First-principles data

Within DFT (PBEsol), monoclinic ordered Ge₀.₅Si₀.₅O₂ (space group P2₁) (biaxially strained by -0.8% in the (001) plane) is found to have a lattice constant a of 4.960 Å, a lattice constant b of 4.997 Å, a lattice constant c of 7.040 Å, a density of 3.135 g/cm³, a mean distance to the nearest neighbour of 1.666 Å and a shortest distance from Ge to its first shell of neighbours of 1.742 Å.
Within DFT (PBEsol), cubic SnTiO₄ (space group F4̄3m) is found to have a static permittivity of 5.
Within HSE06 hybrid DFT, trigonal CaZnO₂ (space group P3m1) (biaxially strained by -4.5% in the (112̄0) plane) is found to have a calculated band gap of 3.2 eV.
monoclinic HfMo₃N₄ (space group C2/m) (uniaxial [100] strain of +1.2%) was studied in MACE-MPA-0 (machine-learned potential), where its energy relative to the unstrained cell equals 1.984 meV/atom and its uniaxial stress, positive in tension equals 4.929 GPa.
Within WC, YSc3GaN5 (space group Cm) is found to have a calculated smallest direct gap of 1.140 eV.
trigonal Ga₂NAs (space group P3m1) was studied in PET-OMat-S (machine-learned potential), where its volume equals 17 Å³ per atom.
Within DFT (PBEsol), 27R-silicon carbide is found to have a lattice constant a of 3.080 Å, a lattice constant c of 68.04 Å, a density of 3.216 g/cm³, a mean distance to the nearest neighbour of 1.886 Å and a shortest distance from Si to another atom of 1.885 Å. In the lab, it shows a = 3.073, c = 67.86 Å (27R) and a density of 3.21 g/cm³ (27R).
SiO2 (space group Fddd) was studied in DFT (PBEsol), where its mean electron mass equals 0.52 electron masses. When SiO2 (amorphous) is measured, the electron mass is 0.5 m_e (film, tunnelling effective mass, thermally grown thin oxide, Fowler-Nordheim tunnelling).
Within revPBE, monoclinic VPd₃Ni₂SiGe₂ (space group Pm) is found to have a density of states within about 0.2 eV of the Fermi level of 0.624 states/eV per atom, a spin polarisation near the Fermi level of -15.21 % and a largest spin moment on one atom of 1.303 μB.
Within DFT (PBE), rhombohedral Li₂Zn₂PAs (space group R3m) ((0001) in-plane biaxial strain of +3.6%, no out-of-plane cell relaxation) is found to have an energy relative to the unstrained cell of 17.57 meV/atom and a mean in-plane stress, positive in tension of 4.449 GPa.
Within DFT (PBEsol), Ba3ZrTi2O9 (space group Cmm2) (+1.6% biaxial strain in the (100) plane) is found to have a calculated band gap of 2.1 eV.
Hg3Sb2 (space group Pn-3m) was studied in AM05 (remark: doubtful), where its density of states within about 0.2 eV of the Fermi level equals 0.466 states/eV per atom.
Ag2HgGeS4 (space group I-4) was studied in PET-MAD-S 1.6 (machine-learned potential), where its elastic constant C44 equals 19.32 GPa.
tetragonal ordered Ta₂.₅Nb₀.₅Sb (space group P4̄m2) was studied in r2SCAN meta-GGA, where its density of states within about 0.2 eV of the Fermi level equals 0.335 states/eV per atom.
Within DFT (PBE), monoclinic ordered Ga₀.₅Al₀.₅N (space group Cm) is found to have a hole mass (harmonic mean over directions) of 0.562 m_e.
Within HSE06@PBE, wurtzite gallium(III) nitride ((112̄0) in-plane biaxial strain of +3%, no out-of-plane cell relaxation) is found to have a calculated band gap of 2.3 eV. Experimentally, unstrained GaN (hexagonal, P63mc) has a band gap of 3.4 eV.
4H-zinc(II) sulfide (space group P6₃mc) (initial symmetry P63mc) was studied in r2SCAN meta-GGA (remark: doubtful: it includes the strain energy of another functional's geometry), where its energy relative to the R3m structure equals -0.52 meV/atom.
defect chalcopyrite mercury indium selenide was studied in DFT (PBE), where its lattice constant a equals 6.018 Å, its lattice constant c equals 11.81 Å, its density equals 5.795 g/cm³ and its mean distance to the nearest neighbour equals 2.653 Å. In experiments on it, a = 5.764, c = 11.8 Å and the density is 6.3 g/cm³ (defect chalcopyrite).
tetragonal ordered Al₀.₅Ga₀.₅As (space group P4̄m2) ((001) in-plane biaxial strain of +1.6%, no out-of-plane cell relaxation) was studied in HSE06@PBE, where its calculated band gap equals 1.6 eV.
Within r2SCAN meta-GGA, monoclinic W₃Ge₂Si₄ (space group Cm) is found to have a lattice constant a of 8.567 Å, a lattice constant b of 3.249 Å, a lattice constant c of 9.760 Å, a density of 10.69 g/cm³, a mean distance to the nearest neighbour of 2.604 Å and a β of the conventional cell of 112.3 °.
trigonal AgCuCl₂ (space group P3m1) was studied in DFT-LDA, where its hole mass (harmonic mean over directions) equals 0.652 m_e, its shear modulus (Hill average) equals 6.63 GPa, its Young's modulus (Hill average) equals 19.11 GPa, its elastic constant C11 equals 56.02 GPa and its elastic constant C12 equals 45.32 GPa.
orthorhombic TiTaSi₄ (space group F222) was studied in DFT (PBE), where its lattice constant a equals 4.817 Å, its lattice constant b equals 8.339 Å, its lattice constant c equals 8.620 Å, its density equals 6.544 g/cm³, its mean distance to the nearest neighbour equals 2.547 Å and its shortest distance from Ta to its first shell of neighbours equals 2.595 Å.
Within PBE+U, trigonal Cs₂FeCoF₆ (space group P3̄m1) is found to have a net moment of 0.7 μB per atom.
monoclinic CoFe (space group Cm) (uniaxial [100] strain of +2.4%) was studied in DFT (PBEsol), where its volume equals 11 Å³ per atom. Experiment gives unstrained CoFe (Pm-3m) a volume of 11.66 Å³/atom (diffraction).
Within EAM (force field), hexagonal MoNi (space group P6̄m2) (remark: without LO-TO splitting) is found to have a top optical phonon of 237 cm⁻¹.
monoclinic In₃Se₂S (space group Cm) (biaxially strained by -1% in the (100) plane) was studied in PBE+D3(BJ), where its hole mass (harmonic mean over directions) equals 0.151 m_e, its energy relative to the unstrained cell equals 1.133 meV/atom and its mean in-plane stress, positive in tension equals -0.632 GPa.
monoclinic WMoS₂Se₂ (space group Pm) ((001) in-plane biaxial strain of -1.5%, no out-of-plane cell relaxation) was studied in GFN1-xTB (tight binding), where its hole mass (harmonic mean over directions) equals 1.068 m_e, its energy relative to the unstrained cell equals 5.146 meV/atom and its mean in-plane stress, positive in tension equals -3.094 GPa.
hexagonal Rb₂VCS (space group P6̄m2) was studied in RPBE, where its density of states within about 0.2 eV of the Fermi level equals 0.615 states/eV per atom, its spin polarisation near the Fermi level equals 57.05 % and its largest spin moment on one atom equals 1.567 μB.
tetragonal Ca₂CrNiO₆ (space group P4/mmm) was studied in DFT (PBEsol) (remark: doubtful), where its largest spin moment on one atom equals 0.736 μB.
demicheleite-(Br) (BiSBr) (space group Pnma) (+2.25% uniaxial strain along [010], other dimensions held) was studied in r2SCAN+D3(BJ), where its mean electron mass equals 0.43 electron masses.
A freestanding sheet of tin(IV) sulfide (SnS₂) was studied in PET-OMat-S+D3(BJ) (machine-learned potential), where its lowest optical phonon at the zone centre (negative if imaginary) equals 190.9 cm⁻¹.
Within SevenNet-l3i5 (machine-learned potential), tetragonal Mg₂CdZnO₄ (space group P4/mmm) (biaxially strained by -3% in the (001) plane) is found to have an energy relative to the unstrained cell of 17.34 meV/atom and a mean in-plane stress, positive in tension of -9.011 GPa.